Calculated properties

| crystal | symmetry | case | theory | remark | net magnetization [μ_B/atom] | observed |
|---|---|---|---|---|---|---|
| BaCaO6Ru2 | I-42m | in the unit cell of SrCaRu2O6 | optB88-vdW | - | 0.35 | - |
| ThFe2 | Fd-3m | - | PBEsol | - | 0.96 | - |
| yavapaiite-type BaMoO8P2 | - | biaxially strained by +0.8% in the (001) plane | r²SCAN+rVV10 | - | 0.17 | - |
| Co5Cu3 | Fmm2 | ε_biax = -1.5% in the (010) plane, all other strains zero | PBEsol | - | 0.97 | - |
| BCoFe | Fmmm | biaxially strained by +0.8% in the (100) plane | PBEsol | - | 0.92 | - |
| fct FePt | - | - | r2SCAN | - | 1.73 | net moment 1.7 μB/atom |
| CoKO8Si3 | P-1 | - | PBE+U | - | 0.00 | - |
| BrMn2P | P3m1 | - | PBEsol | not the ground state | 1.76 | - |
| BrINi | - | 2D sheet, biaxially strained in plane by +4% | PBEsol+U | - | 0.67 | - |
| AlLa2O6Ru | I4/m | - | PBE | - | 0.10 | - |
| NiO | P63/mmc | - | PBE | - | 0.00 | - |
| CrHf4N5 | I4/m | biaxially strained by -2% in the (001) plane | MS2 | doubtful: the cells may be in different spin or electronic states, so their differences needn't come from the stated change | 0.23 | - |
| Fe3Ni3AlSb | Amm2 | +1.5% biaxial strain in the (001) plane, other dimensions held | PBEsol | - | 0.82 | - |
| MnNbP2 | P-3m1 | P = 4.5 GPa | WC | - | 0.47 | - |
| Nb3O8Ti | C2/m | biaxially strained by -3% in the (001) plane | PBE | doubtful | 0.02 | - |
| FeMg2Ni3O8 | R-3m | - | r2SCAN | - | 0.57 | - |
| Co6Si6Ti | P6/mmm | in the unit cell of TiCo6Ge6 | PBEsol | - | 0.03 | - |
| Br3RbV | P63/mmc | - | LDA | - | 0.59 | - |
| NiO3Y | R-3c | - | PBEsol | - | 0.06 | - |
| LiNbO3-type FeO3Ti | - | biaxially strained by +2.25% in the (0001) plane | LDA | - | 0.80 | - |
| CsCl-type AlFe | - | - | PBEsol | - | 0.33 | - |
| D03 Fe3Si | - | - | MS2 | - | 1.00 | saturation moment per atom 1.27 μB (D0_3, 6.5 K, bulk, prepared at 800 C) |
| CoF4Na | Cmmm | biaxially strained by -1.5% in the (001) plane | LDA+U | - | 0.67 | - |
| VMoSe2Te2 | P3m1 | - | LDA | - | 0.10 | - |